DFT results

PET-OMat-S+D3(BJ) (machine-learned potential) predicts that In3Se2S (Cm) has an enthalpy of formation of -0.52 eV per atom.
DFT-PBEsol predicts that a two-dimensional (2D) nanosheet of MoSeTe (isotropic in-plane strain of +3.6%) has an ionization potential (IP) of 5.24 eV.
Stillinger-Weber (force field) predicts that Hg₇SSe₆ (Imm2, orthorhombic) has a polycrystalline shear modulus in the Voigt-Reuss-Hill approximation of 19.48 GPa, a Hill-averaged Young's modulus of 52.14 GPa, a Poisson's ratio (Voigt–Reuss–Hill average) of 0.338, a vL (polycrystal) of 3.120 km/s, an aggregate shear-wave velocity VS of 1.543 km/s and a Debye characteristic temperature from elastic data of 170.5 K.
DFT-r2SCAN gives tantalum trialuminide (I4/mmm, tetragonal) (in the unit cell of VAl₃) an elastic constant C33 of 389.5 GPa, an elastic constant C44 of 151.5 GPa, a Poisson's ratio (Voigt–Reuss–Hill average) of 0.204, a vL (polycrystal) of 7.167 km/s, an aggregate shear-wave velocity VS of 4.372 km/s and a Debye characteristic temperature from elastic data of 590.7 K.
PET-OMat-S (machine-learned potential) gives HfV₃Si₈ (Amm2, orthorhombic) (+1.5% uniaxial strain parallel to [001]) a volume of 14.0 A^3/atom.
PBE0 gives orthorhombic magnesium silicon nitride a calculated VBM–CBM gap of 6.27 eV. Measurements on it find a band gap of 5.6 eV (wurtzite-type superstructure, orthorhombic, powder, X-ray absorption and emission spectroscopy).
PET-OMat-S (machine-learned potential) predicts that ordered CdSe₀.₅Te₀.₅ (P3m1, trigonal) ((0001) plane strained biaxially by -1.6%) has a min. optical phonon freq. at Γ (imag. as negative) of 30.27 cm⁻¹.
rev-vdW-DF2 gives SnS (Imm2) (-1.2% biaxial strain in the (010) plane) an ω_max(Γ) of the simulation cell of 100.7 cm⁻¹, an elastic strain energy of 3.465 meV/atom and a mean in-plane stress (negative in compression) of -1.897 GPa.
DFT-PBEsol predicts that CeMg2Si2-type BaPd₂As₂ has a N(E) within ~0.2 eV of EF of 0.481 states/eV per atom.
PET-OMat-S+D3(BJ) (machine-learned potential) gives ordered Zn₀.₅Hg₀.₅I₂ (P-4m2, tetragonal) ((001) plane strained biaxially by -1.2%) an elastic strain energy of 0.939 meV/atom and a mean in-plane stress (negative in compression) of -0.336 GPa.
DFT (LDA) gives 10H-zinc(II) sulfide an electron band mass of 0.17 m0. In the lab, ZnS (phase not stated) shows an electron mass of 0.28 m_e (at Γ).
DFT-PBE gives ordered Sc₀.₆₂₅Al₀.₃₇₅N (P2/m, monoclinic) (ordering with Pm symmetry, 46% of pairs unlike) a crystallographic density Dx of 4.163 g/cm³, an average nearest-neighbour interatomic distance of 2.151 Å, a lattice parameter a of 5.344 Å, a cell parameter along the b axis of 3.090 Å, a c-axis length of 10.23 Å and a lattice angle β of the conventional cell of 99.50 °.
DFT-PBE gives HoMn₆Ge₆ (P6/mmm, hexagonal) a lattice parameter a of 5.182 Å and a c-axis length of 8.121 Å. When it is measured, a = 5.23, c = 8.155 Å.
B3LYP gives PbGe₃Se₄ (Pm, monoclinic) ((001) plane strained biaxially by +1.5%) a calculated VBM–CBM gap of 1.84 eV.
DFT-r2SCAN gives zincblende gallium(III) arsenide a Poisson's ratio (Voigt–Reuss–Hill average) of 0.239, a Vickers hardness predicted by an empirical model of 6.886 GPa, a vL (polycrystal) of 5.022 km/s, an aggregate shear-wave velocity VS of 2.940 km/s and a Debye characteristic temperature from elastic data of 342.4 K. When it is measured, the Poisson's ratio is 0.25, the microindentation hardness is 721 kgf/mm², the longitudinal speed of sound is 5.24 km/s, the transverse speed of sound is 3.35 km/s (single crystal, 300 K, piezoelectrically active shear mode) and the Debye temperature is 362 K (273.2 K, calorimetric).
r2SCAN+D4 predicts that LuTe (Fm-3m) (on the lattice of LuSe) has a N(E) within ~0.2 eV of EF of 0.393 states/eV per atom and a mean Fermi velocity ⟨vF⟩ of 10.35 10⁵ m/s.
HSE06@PBE gives Li2CaMgP2O8 (P-3) a calculated VBM–CBM gap of 7.40 eV.
DFT-PBE predicts that Cu₃PdN (Pm-3m, cubic) ((110) plane strained biaxially by +3%) has a crystallographic density Dx of 8.507 g/cm³, an average nearest-neighbour interatomic distance of 2.104 Å, a minimum first-shell coordination distance d_min of N of 1.948 Å, a longest N–X distance (X = first-shell neighbor) of 2.003 Å and a relative change in the (110) interplanar spacing of -2.736 %.
SCAN predicts that Nb₂S₅ (Pbam, orthorhombic) (remark: doubtful: it includes the strain energy of another functional's geometry) has an enthalpy of formation of -0.77 eV per atom.
PET-MAD-S 1.6 (machine-learned potential) gives K₂SnWF₁₂ (Cmmm, orthorhombic) a volume of 17.3 A^3/atom.
revTPSS gives a two-dimensional (2D) nanosheet of ordered Sb₂Se₁.₅Te₁.₅ (remark: doubtful) a reciprocal of the direction-averaged inverse hole effective mass of 1.159 m0.
DFT-PBEsol gives LiH (Fm-3m) a volume of 7.9 A^3/atom. In experiments on it, the volume is 8.45 Å³/atom (diffraction).
SevenNet-l3i5 (machine-learned potential) predicts that cubic strontium titanium oxide (remark: without LO-TO splitting) has a highest Γ-point phonon frequency of 505 cm⁻¹. When it is measured, the highest zone-centre phonon is 546 cm⁻¹ (cubic perovskite, earlier experimental reports).
PET-OMAD-S (machine-learned potential) predicts that ordered Ca₀.₅Sr₀.₅SnO₃ (P4/mmm, tetragonal) (8 GPa) has a volume of 12.6 A^3/atom.
PET-OMat-S (machine-learned potential) predicts that corundum-type indium sulphide (remark: without LO-TO splitting) has a highest Γ-point phonon frequency of 317 cm⁻¹. Experimentally, In2S3 (tetragonal defect spinel, I41/amd) has a highest zone-centre phonon of 367 cm⁻¹ (Raman scattering).
r2SCAN+D3(BJ) predicts that Sr₂ScTaO₆ (C2/c, monoclinic) ((001) plane strained biaxially by +1%) has an elastic strain energy of 2.370 meV/atom and a mean in-plane stress (negative in compression) of 3.124 GPa.
DFT-PBE predicts that fluorite zirconium oxide has an enthalpy of formation of -3.38 eV per atom. Experiment gives ZrO2 (baddeleyite, P21/c) a formation enthalpy of -258.2 kcal/mol.
revPBE gives Cu₃SbTe₄ (Pm-3m, cubic) (remark: doubtful) a N(E) within ~0.2 eV of EF of 0.552 states/eV per atom.
DFT-PBEsol predicts that V₂NbN₃ (P-3m1, trigonal) has a N(E) within ~0.2 eV of EF of 0.720 states/eV per atom.
HSEsol predicts that LaAgOTe (P3m1, trigonal) has a calculated Eg (direct) of 0.256 eV.
DFT-PBEsol predicts that Cd5ZnS5Se (P31m) (remark: doubtful) has a static dielectric constant of 9.8.
CHGNet 0.3.0 (machine-learned potential) predicts that ordered Sn₀.₇₅Si₀.₂₅O₂ (P2/m, monoclinic) (10 GPa) has a volume of 10.9 A^3/atom.